According to hybrid DFT (HSE06), rhombohedral Al3BAs4 (space group #160) has an average electron effective mass of 0.15 m0.
According to DD-r²SCANH, rhombohedral CsClF6 (space group #148) has a computed energy gap of 7.0 eV.
At the r²SCAN+D3(BJ) level, triclinic C4H8N10O8 (space group #2) (external pressure of 4.5 GPa) shows a cell volume per atom of 8 A^3/atom. In the lab, C4H8N10O8 (P-1) at ambient pressure shows a volume of 9.79 Å³/atom (296 K, diffraction).
At the DFT-PBEsol level, rhombohedral Bi6O8Se (space group #148) (using the Bi6O8S cell parameters) shows a computed E_g^dir of 1.834 eV.
At the hybrid DFT (HSE06) level, rhombohedral Sc2GeO4 (space group #166) (external pressure of 4.5 GPa) shows a computed energy gap of 3.1 eV.
At the DFT (r2SCAN) level, Ag2Cu4Pt (space group Imm2) (+1.2% uniaxial strain along [100]) shows a cell volume per atom of 14 A^3/atom.
At the DFT (r2SCAN) level, pyrite-type PbO2 (ε_[001] = +4.5%, uniaxial) shows an elastic strain energy of 10.92 meV/atom and a σ_uniaxial (tensile > 0) of 6.217 GPa.
At the DFT (r2SCAN) level, CrPt9Au2 (space group P4/mmm) shows a N(E) within ~0.4 eV of E_F of 1.033 states/eV per atom, a degree of spin polarisation around E_F of 18.25 % and a maximum local spin moment of 3.063 μ_B.
According to hybrid DFT (HSE06), rhombohedral Cd3PbS2Te2 (space group #160) has a cell volume per atom of 32 A^3/atom.
At the DFT (r2SCAN) level, SrGeN2O8 (space group C2/m) shows a formation energy from the elements of -0.9 eV per atom.
According to MACE-MPA-0 (machine-learned potential), cubic double perovskite Ba2ZnWO6 has a modulus of rigidity (Hill average) of 45.39 GPa, a modulus of elasticity (Hill average) of 120.1 GPa, a second-order elastic constant C11 of 144.7 GPa, a second-order elastic constant C12 of 97.51 GPa, a second-order elastic constant C44 of 70.18 GPa and a Poisson's ratio (Voigt–Reuss–Hill average) of 0.323.
According to BEEF-vdW, rhombohedral LiYbS2 (space group #166) (remark: 4f levels left out) has a computed energy gap of 2.2 eV.
According to DFT (r2SCAN), MoP2 (space group Cmc21) (+1.6% biaxial strain in the (001) plane) has a largest Mo–ligand distance in the first coordination shell of 2.545 Å and an out-of-plane strain ε_⊥ for the (001) orientation of -1.028 %.
At the MACE-MPA-0 (machine-learned potential) level, Ca2LaSbO6 (space group P21/c) shows a cell volume per atom of 14 A^3/atom.
At the DFT (LDA) level, cubic Pd2Si (space group #225) shows a frequency of the lowest Γ-point optical mode (negative values denote imaginary frequencies) of 199.9 cm⁻¹.
At the MACE-MPA-0 (machine-learned potential) level, monoclinic Sc2Ge2S7 (space group #12) shows a formation energy from the elements of -0.9 eV per atom.